Calculated properties

In2B2P3Sb (space group Amm2) was studied in PBEsol, where its volume per atom equals 19.1 Å3/atom.
TiVCSi (space group R3m) was studied in r2SCAN+D3(BJ) (remark: doubtful: it includes the strain energy of another functional's geometry), where its ΔHf equals -0.64 eV/atom.
ordered Zr0.25Hf0.25Ti0.5Si (space group Pmmm, no. 47) was studied in r2SCAN, where its D_calc equals 6.162 g cm⁻³, its average nearest-neighbor distance equals 2.687 Å, its lattice parameter along the a axis equals 3.759 Å, its unit cell dimension b equals 4.441 Å, its lattice parameter c equals 7.712 Å and its average of the 12 shortest interatomic distances from the Hf site equals 2.840 Å.
AlN (aluminium nitride) (space group P-6m2, no. 187) was studied in HSE06@PBE, where its calculated lowest direct band-gap energy E_dir equals 2.823 eV. In the lab, AlN (F-43m) shows a smallest direct gap of 5.93 eV (film, spectroscopic ellipsometry).
ordered Cd0.5Hg0.5I2 (space group P-4m2, no. 115) (-2.25% biaxial strain in (001), no Poisson relaxation) was studied in PBE+D3(BJ), where its strain energy equals 5.088 meV/atom and its mean in-plane normal stress in the tension-positive convention equals -0.883 GPa.
Within r2SCAN+D3(BJ)-ATM, zinc-blende BP (space group F-43m) is found to have a ⟨ε∞⟩ of 8.737. In the lab, BP (F-43m) shows an electronic permittivity of 8.2 (zinc-blende).
Pb2HfTiO6 (space group Amm2) was studied in PBEsol, where its hole conductivity effective mass (directional harmonic mean) equals 0.510 m_e.
Within PBE0@PBE, Nb2O5 (diniobium pentoxide) (space group Cmmm, no. 65) is found to have a calculated band gap Eg of 4.06 eV. In the lab, Nb2O5 (amorphous) shows a band gap of 3.4 eV.
Within PBE, NbO6SnSrTi (space group F-43m, no. 216) (under biaxial strain of -0.75% in the (001) plane) is found to have a D_calc of 5.782 g cm⁻³, an average nearest-neighbor distance of 2.151 Å, a minimum first-shell coordination distance d_min of Sn of 2.811 Å, a largest Sn–ligand distance in the first coordination shell of 2.829 Å and a lattice strain perpendicular to the (001) planes of 0.507 %.
CoO6Sc2Sr2 (space group Cmce, no. 64) was studied in PBE+U, where its lattice parameter along the a axis equals 5.118 Å, its unit cell dimension b equals 21.68 Å and its lattice parameter c equals 5.829 Å.
A nanosheet of CdMoO6Te (uniaxial strain of -3% in the sheet plane, transverse to the shortest primitive vector) was studied in PBE0@PBE, where its calculated band gap Eg equals 5.32 eV.
Within PBE+U, Ag3B3NiO7 (space group P-1, no. 2) is found to have a lattice parameter along the a axis of 3.228 Å, a unit cell dimension b of 9.626 Å and a lattice parameter c of 11.10 Å.